Calculated properties

## LiNbO3-type magnesium titanate
RPA@r2SCAN results
energy of formation: -3.2 eV/atom
lab value: MgTiO3 (R-3): formation enthalpy -1570 kJ/mol (298 K, Kubaschewski's thermochemical tables)

## In1 Sn5, (010)-oriented slab, about 14 Å thick ({110} on the underlying tetragonal axes), with Ge for the outermost Sn
r²SCAN results
work function: 4.6 eV

## Ga4 Ge1 Sb2 Te1 in I-42m, Al_Ga center, 1 in 16
optB88-vdW results
calculated gap between filled and empty levels: 0.071 eV

## Ac1 Fe1 H6 Na1 in P3m1, neutral V_Ac center, 54-atom cell, from the pure elements
GGA-PBEsol results
defect formation energy: 5.1 eV